First-principles data

InHf4C2As (No. 187), (11-20) face, 6.7 Å slab / DFT (r2SCAN) / mean distance to the nearest neighbour: 2.336 Å / distance between the film's outermost nuclei: 5.746 Å / shortest distance between two atoms: 2.140 Å
MnSeF (P3m1), sheet, 1 layer / DFT (r2SCAN) / density of states within about 0.2 eV of the Fermi level: 0.311 states/eV per atom / spin polarisation near the Fermi level: 99.99 % / largest spin moment on one atom: 3.995 μB
α-rhombohedral boron / SCAN+rVV10 / computed widest gap near the Fermi level: 1.601 eV / computed gap between filled and empty levels: 1.601 eV [measured: B (phase not stated): band gap = 1.55 eV (298 K)]
Ru2TaMg (No. 225) / DFT (PBEsol) / formation energy: -0.29 eV per atom
NbTe5 (No. 63), atomically thin sheet, 2 ML / rVV10 / density of states within about 0.2 eV of the Fermi level: 0.508 states/eV per atom
SnAgMg (No. 139), (110) face, 6.8 Å slab / N12 / work function: 3.84 eV
CdAu4Sb3 (No. 65) / DFT (r2SCAN) (remark: doubtful: the k-mesh, or the interpolation on it, may be too coarse) / lattice constant a: 7.923 Å / lattice constant b: 11.37 Å / lattice constant c: 4.062 Å
Ag3Au8, film, in (100) orientation,, ~13 Å slab cut parallel to {510} of the cubic parent structure, with Hg occupying the outermost Au sites / DFT (r2SCAN) / work function: 4.61 eV
AlCoTaLi (No. 216) / DFT (PBEsol) / computed widest gap near the Fermi level: 0.922 eV / computed gap between filled and empty levels: 0.922 eV
Sc2MnS4 (C2/m), Cu substituting for Mn, 1 in 4 / LC-ωPBE (remark: doubtful) / computed widest gap near the Fermi level: 5.118 eV / computed gap between filled and empty levels: 5.118 eV
alpha-cristobalite beryllium fluoride (No. 92), Cl substitutional on F (ClF), 1/16 substitution / DFT (PBEsol) / substitution energy: 2.79 eV
Ni3Ba (No. 194), Y substitutional on Ba (YBa), 1/8 substitution / hybrid DFT (HSE06) / density of states within about 0.4 eV of the Fermi level: 0.540 states/eV per atom
RhNiAl2 (P4/mmm), Pt substituting for Rh (next to 8 Al and 6 Ni), 16.7% Pt / DFT (LDA) / density of states within about 0.4 eV of the Fermi level: 0.514 states/eV per atom
paraguanajuatite (bismuth selenide) / r²SCAN+rVV10 / lattice constant a: 4.144 Å / lattice constant c: 29.29 Å [measured: a = 4.14 Å]
Al2CuAg2 (No. 166), (10-11) face, 4.9 Å slab / DFT (r2SCAN) / density of states within about 0.2 eV of the Fermi level: 0.410 states/eV per atom
ordered Rb0.75K0.25H (No. 221), O substitutional on H (OH) (next to 2 K and 4 Rb), 1/16 substitution / DFT (PBEsol) (remark: doubtful: the moment doesn't fit the electron count, so bands are partly filled on this k-mesh) / net spin moment of the cell: 0.569 μB / largest spin moment on one atom: 0.487 μB
wurtzite indium antimonide (No. 186) / DFT (r2SCAN) / lattice constant a: 4.624 Å / lattice constant c: 7.612 Å [measured: InSb (P63mc): a = 4.571, c = 7.522 Å (nanostructure, X-ray diffraction)]
RhAg2Br6 (No. 162), neutral Br-site vacancy (VBr), periodic cell with 27 atoms / PBEsol+DMFT / largest lasting moment of a d shell in the paramagnet: 0.045 μB / largest instantaneous moment of a d shell: 1.161 μB
Y2Au2Si3 (P21/m), neutral Au-on-Si antisite (3-fold site), 28-atom cell / DFT (r2SCAN) / density of states within about 0.4 eV of the Fermi level: 0.264 states/eV per atom
MnFe2Co3 (Cmmm) / DFT (PBEsol) / longitudinal speed of sound in a polycrystal: 6.103 km/s / transverse speed of sound in a polycrystal: 3.303 km/s / elastic Debye temperature: 495.1 K
ZrNH (P4/nmm) / B1WC / computed band gap: 0.84 eV
MoVTaC2 (No. 160), neutral vanadium antisite on the Mo site, 35-atom supercell, referenced to the pure elements / r²SCAN+SOC / formation energy: -0.77 eV
AlGa3P2NAs (No. 6) / DFT (PBEsol) / formation energy: -0.32 eV per atom
MnRaSbF (No. 129) / DFT (PBEsol) (remark: not the ground state) / elastic constant C13: 39.88 GPa / elastic constant C33: 45.93 GPa / elastic constant C44: 22.39 GPa / largest spin moment on one atom: 3.616 μB / Poisson's ratio (Hill average): 0.336 / longitudinal speed of sound in a polycrystal: 3.038 km/s